DFT results

When brookite (titanium dioxide) is calculated with DD-RSH-CAM, the calculated band gap is 4.68 eV. Experimentally, TiO2 (Pbca) has a band gap of 3.2 eV (brookite, approximate).
When As1 O28 Ta7 Zn8 (Cm) is calculated with r2SCANh, the calculated band gap is 5.01 eV.
We ran GW (G0W0@r2SCAN) on lutetium pyrogermanate (C2/m) (start: r²SCAN) and found that its calculated band gap is 6.62 eV.
We ran r2SCAN+rVV10 on ordered CuIn₀.₅Al₀.₅Se₂ (I-4) and found that its calculated band gap is 0.70 eV.
When Ag7CuGa8Se8S8 (P1) is calculated with DD-r2SCANH with spin-orbit coupling, the calculated band gap is 2.00 eV.
When Al4C2SeS (Pc) is calculated with evGW0, the calculated band gap is 3.96 eV.
When Cd1 Se3 Zn2 (Cc) is calculated with DD-RSH-CAM with spin-orbit coupling, the calculated band gap is 2.52 eV.
We ran evGW0 on monazite-type strontium chromate and found that its calculated band gap is 5.82 eV. In the lab, it shows a band gap of 2.44 eV (powder, UV-visible diffuse reflectance).
When YInTe3 (C2/m) is calculated with G0W0 with spin-orbit coupling, the calculated band gap is 1.29 eV.
When Sc3 Si5 (P-62m) is calculated with r2SCAN, the calculated band gap is 0.00 eV.
When Cl6 Cs4 Mg1 (R-3c) is calculated with HSE06, the calculated band gap is 5.95 eV.
When Hf2 Mn3 Nb1 (P6₃/mmc) is calculated with r2SCAN, the calculated band gap is 0.00 eV.
When ordered In₀.₀₆₂₅Ga₁.₉₃₇₅O₃ (R3) is calculated with B3LYP, the calculated band gap is 4.51 eV.
We ran HSE06 with spin-orbit coupling on sulphotsumoite (Bi₃Te₂S) and found that its calculated band gap is 0.05 eV.
When In2 S4 Te1 (I4/m) is calculated with DD-r2SCANH with spin-orbit coupling, the calculated band gap is 2.71 eV.
When CdPo (F-43m) is calculated with HSEsol, the calculated band gap is 0.11 eV.